crystal  space group  case  theory  incompressibility [GPa]  measured
tetragonal ordered Cs2Te0.5Se0.5  P4/mmm  -  PBEsol  12  -
chalcopyrite CuInS2  -  -  r2SCAN  73  bulk modulus 75 GPa
Ag2ZnI4  I-4  -  HSE06  13  -
TiNb2Co  Imm2  -  MACE-MPA-0 (machine-learned potential)  181  -
trigonal ordered Rb0.5K0.5CdSb  P-3m1  -  PET-OMAD-S (machine-learned potential)  23  -
Cd4SSeTe2  R3m  -  PBEsol  47  -
cotunnite (PbCl2)  Pnma  4 GPa  PBEsol  55  PbCl2 (Pnma): bulk modulus 34 GPa (powder, high-pressure XRD equation of state)
tetragonal ZnIn2SnN4  I-4  -  PBEsol  141  -
CuAl5  C2/m  -  PET-OMAD-S (machine-learned potential)  93  -
cubic V4Fe3W  Im-3m  -  PET-OMat-S (machine-learned potential)  204  -
tetragonal TiWAl  I4mm  -  PBEsol  169  -
rhombohedral B7N2P4As  R3m  -  PBEsol  186  -
trigonal RbMgBiCl6  P312  -  PET-OMAD-S (machine-learned potential)  15  -
orthorhombic Ca2CoO3  Immm  -  PBEsol  131  -
orthorhombic TiW2Ru  Immm  -  PBEsol  271  -
rhombohedral YMg2SbO6  R3  -  SevenNet-0 (machine-learned potential)  142  -